PBE predicts that InGa$_2$AlSb$_4$ in Cm has an E$_{form}$ of -0.14 eV per atom. vdW-DF predicts that a neutral Mo vacancy (site 3 of 3) in Mo3TaS6Se2 in P3m1 (36-atom cell, from the pure elements) (remark: doubtful: it includes the strain energy of another functional's geometry) has a defect formation enthalpy ΔH$_f$ of 6.07 eV. AM05 gives Ge substituting for P in Na4HgP2 in R-3m (1 in 8) (remark: doubtful: the moment doesn't fit the electron count, so bands are partly filled on this k-mesh) a net spin magnetic moment per cell of 0.778 μ_B and a largest single-site spin moment (m$_{max}$) of 0.344 μ_B. SevenNet-l3i5 (machine-learned potential) gives In$_4$Ga$_2$PAs$_5$ in Cm a V/N of 27.1 Å³/atom. PET-OMat-S (machine-learned potential) gives MgCd2ZnTe4 in Cm an E$_{form}$ of -0.56 eV per atom. LDA predicts that SnAl$_2$GeO$_6$ in R3 (remark: doubtful: it includes the strain energy of another functional's geometry) has an E$_{form}$ of -2.40 eV per atom. PBEsol predicts that TiNb$_2$MoN$_4$(11$\bar{2}$0) surface in P$\bar{6}$m2 (d$_{slab}$ = 5.8 Å) (remark: doubtful: it includes the strain energy of another functional's geometry) has a surface energy per unit area of 2.78 J/m^2. HSE06@PBE predicts that HgZn$_3$S$_4$(010) surface in Cm (d$_{slab}$ = 3.9 Å) has an electron affinity χ of 3.43 eV. PBEsol predicts that Cu2NCl in C2 has a shortest interatomic contact of 1.828 Å. EAM (force field) gives W$_4$Mo(010) surface in Fmmm (d$_{slab}$ = 9.0 Å) a surface energy per unit area of 2.49 J/m^2. PBE gives cinnabar HgTe a computed E$_g$ (direct) of 0.638 eV. In the lab, HgTe (zincblende, F-43m) shows a band gap of 0.0 eV (298 K, zero-gap, direct). PBE0@PBE gives zinc-blende AlP(110) surface in F$\bar{4}$3m (d$_{slab}$ = 13.6 Å) a computed energy band gap of 2.36 eV. As measured, bulk AlP (F-43m) has a band gap of 2.45 eV (300 K, indirect absorption edge). PBE predicts that In$_3$GaSb$_4$ in Cm has an a-axis lattice constant of 15.32 Å, a unit cell dimension b of 4.629 Å, a c of 7.990 Å and a conventional unit cell angle β of 100.1 degrees. PW91 gives the point defect Pd$_\text{Pt}$ (10-fold site) in PtNi$_3$GeSi in P3m1 (Pd doping level: 25%) a DOS near E$_F$ (about ±0.4 eV) of 0.489 states/eV per atom. MACE-MPA-0+D3(BJ) (machine-learned potential) gives BiSbSe$_2$Te in R3m a min. optical phonon freq. at Γ (imag. as negative) of 50.09 cm^-1. PET-OMat-S (machine-learned potential) gives Rb$_4$MoS$_4$ in P$\bar{4}$3m a speed of sound (longitudinal, polycrystalline) of 2.728 km/s, an aggregate shear-wave velocity V$_S$ of 1.546 km/s and an elastic Debye temperature θ$_D$ of 157.3 K.